| formula | symmetry | system | method | remark | result | measured |
|---|---|---|---|---|---|---|
| orthorhombic NbNi₂ | Immm, #71 | - | WC | - | calculated VBM–CBM gap 0.00 eV | - |
| monoclinic PdSnTe₄ | C2/m, #12 | - | rVV10 | - | lowest ω_opt(Γ) (< 0 if imaginary) 46.97 cm-1 | - |
| tetragonal TaCuGa₂ | P4/mmm, #123 | - | PET-OMAD-S (machine-learned potential) | - | bulk modulus K 139 GPa | - |
| orthorhombic TiV₂Ga₃ | Cmmm, #65 | +1.2% uniaxial deformation along [010] | r²SCAN | - | first-shell Ga bond distance (max.) 2.807 Å; average Poisson strain -0.451 % | - |
| NiAs-type BaO | P63/mmc | - | r²SCAN | - | average lattice thermal conductivity at 300 K 4.732 W m-1 K-1; κ_lat ⊥ c at 300 K 4.447 W m-1 K-1; κph ∥ c at 300 K 5.303 W m-1 K-1; directionally averaged lattice thermal conductivity at 300 K without isotope scattering 4.744 W m-1 K-1 | BaO (Fm-3m): thermal conductivity 3 W/(m K) (300 K, experimental value quoted from Landolt-Börnstein), thermal conductivity 3 W/(m K) (ceramic, 298 K) |
| tetragonal PdPt₅Fe₂ | I4/mmm, #139 | - | BLYP | not the ground state | DOS within ~0.2 eV of EF 1.198 states/eV per atom; spin polarisation in the vicinity of the Fermi level -41.70 %; largest single-site spin moment (m_max) 3.150 μB | - |
| monoclinic SrLuAgSe₃ | C2/m, #12 | - | PBEsol | - | polycrystalline shear wave velocity 2.004 km/s; Debye temperature derived from elastic moduli 229.0 K | - |
| tetragonal LaCuZnGa₂ | I4̄m2, #119 | - | HSEsol | - | calculated VBM–CBM gap 0.00 eV | - |
| Sn2ZrSiO6 | R3 | - | vdW-DF-cx | - | calculated VBM–CBM gap 2.14 eV | - |
| tetragonal Rb₂TeO₂F₄ | I4/m, #87 | -2.4% [001] uniaxial strain, lateral dimensions fixed | MS-PBEl | - | E_strain 1.412 meV atom⁻¹; uniaxial stress (tension positive) -0.486 GPa | - |
| tetragonal AuPd₂In | P4/mmm, #123 | - | PBEsol | without LO-TO splitting | maximum zone-center phonon frequency (no LO-TO splitting) 187 cm-1 | - |
| chalcopyrite CuInS2 | I-42d | +3% biaxial strain in the (001) plane, other dimensions held | vdW-DF-cx | - | calculated VBM–CBM gap 0.00 eV | unstrained CuInS2 (chalcopyrite, I-42d): band gap 1.5 eV |
| monoclinic ordered InSb₀.₇₅P₀.₂₅ | Cm, #8 | +1% uniaxial deformation along [001] | HISS | - | volume 32.0 Å³/atom | - |
| monoclinic Mg₂Ag₂PdSn | Cm, #8 | - | r²SCAN | - | volume 17.9 Å³/atom | - |
| tetragonal BiInO₂S | P4mm, #99 | in the BiGaO₂S lattice | r²SCAN+D3(BJ) | - | static k value 22.8 | - |
| Ba3SiO | Imma | at 6 GPa | HSE06 | - | calculated minimum vertical band gap 0.220 eV | - |
| orthorhombic Ta₂AlCo₅ | C222, #21 | +2.4% [100] uniaxial strain, lateral dimensions fixed | LDA | - | DOS within ~0.2 eV of EF 1.025 states/eV per atom; spin polarisation in the vicinity of the Fermi level -27.32 %; largest single-site spin moment (m_max) 0.887 μB | - |
| trigonal Hf₂N₂S | P3̄m1, #164 | - | N12 | - | volume 13.6 Å³/atom | - |
| triclinic K₂Sb₂STe₂Se | P1, #1 | - | PET-MAD-S 1.6 (machine-learned potential) | - | volume 36.5 Å³/atom | - |
| tetragonal Li₃PO₄ | I4̄2m, #121 | - | HSE06 | - | calculated minimum vertical band gap 8.589 eV | Li3PO4 (Pnma): optical gap 8.37 eV (single crystal, 78 K, optical absorption edge at K = 100 cm-1) |
| monoclinic Cd₃Zn₂Se₃STe | Cm, #8 | - | optB88-vdW | doubtful: the gap is so narrow that the bands may be inverted | electron band mass 0.05 m0 | - |
| In2S | Cmcm | - | PET-OMat-S (machine-learned potential) | - | lowest ω_opt(Γ) (< 0 if imaginary) 26.26 cm-1 | - |
| monoclinic LaAlSeS | Pm, #6 | - | r²SCAN | - | highest phonon frequency at q = 0 for the cell used in the calculation 400.5 cm-1 | - |
| HfZr2 | P6/mmm | - | HSE06 | - | E_f -0.03 eV per atom | - |
| MgZn5S2Se2Te2 | P1 | - | r²SCAN | - | E_f -0.85 eV per atom | - |
| tetragonal BaLiIn₃ | I4̄m2, #119 | - | MACE-MPA-0 (machine-learned potential) | - | volume 29.2 Å³/atom | - |
| trigonal MgCd₂O₃ | P3̄m1, #164 | +0.75% isotropic strain within the (0001) plane | M08-HX | - | calculated minimum vertical band gap 5.317 eV | - |
| TiPd2 | I4/mmm | - | TPSS | - | calculated VBM–CBM gap 0.00 eV | - |
| tetragonal In₄AlP₄As | I4̄m2, #119 | 1 GPa | GFN1-xTB (tight binding) | - | lowest ω_opt(Γ) (< 0 if imaginary) 28.65 cm-1 | - |
| tetragonal La₂O₂Se | I4/mmm, #139 | +0.5% isotropic strain within the (001) plane | PBEsol | - | volume 20.1 Å³/atom | unstrained La2O2Se (P-3m1): volume 20.44 Å³/atom (diffraction) |
| orthorhombic W₄NbC₅ | Amm2, #38 | - | PBEsol | - | bulk modulus K 381 GPa | - |
| tetragonal BaCaSb | P4/nmm, #129 | - | SOGGA | - | volume 35.4 Å³/atom | - |